{"formula": "hafnium carbide", "sg": "Fm-3m", "case": "at the lattice parameters of NbC", "xc": "PBE", "density of states within about 0.2 eV of the Fermi energy [states/eV per atom]": 0.137, "Voigt–Reuss–Hill shear modulus [GPa]": 235.7, "modulus of elasticity (Hill average) [GPa]": 585.3, "elastic modulus C11 [GPa]": 818.6, "elastic modulus C12 [GPa]": 157.3, "elastic modulus C44 [GPa]": 187.4, "experimental value": "unstrained HfC (B1 NaCl, Fm-3m): C12 = 114 GPa (298 K), C44 = 180 GPa (298 K); unstrained HfC (Fm-3m): shear modulus = 179 GPa (ceramic, 298 K, self-bonded sintered compact), Young's modulus = 460 GPa, C11 = 500 GPa"}